DFT results

When zinc-blende GaAs (F-43m) is calculated with revPBE (remark: without LO-TO splitting), the highest zone-center phonon frequency is 252 cm⁻¹. As measured, it has a highest zone-centre phonon of 268.2 cm⁻¹ (far-infrared ellipsometry). When Cd3Te3O10 (P21) is calculated with GGA-PBEsol, the mean distance from the Te site to its first shell of neighbours is 1.903 Å.